First-principles data

Zr2SbP in P63/mmc, (11-20) surface, 9.5 Å film | r2SCAN+SOC | calculated band gap: 0.0 eV
MgAu6Zn5 in Immm | BEEF-vdW | calculated band gap: 0.0 eV
Cu2AlGaO4 in Imm2 | LAK | calculated band gap: 2.0 eV [expt.: CuAl0.5Ga0.5O2 (alloy, R-3m): band gap = 2.84 eV (optical absorption)]
Y5ScRh3Pd3 in Imm2 | hybrid DFT (HSE06) | calculated band gap: 0.0 eV
Pt3Sn4 in C2/m, (001)-oriented surface, film thickness 10.8 Å | hybrid DFT (HSE06) | calculated band gap: 0.0 eV
CaLa in P4/nmm, (110)-oriented surface, film thickness 7.9 Å | MS-B86bl | calculated band gap: 0.0 eV
NbMnAs in P-62m, (10-10) surface, 16.7 Å film | hybrid DFT (HSE06) (remark: not the ground state) | calculated band gap: 0.0 eV
CaPdGa2Ge in I4mm | hybrid DFT (HSE06) | calculated band gap: 0.0 eV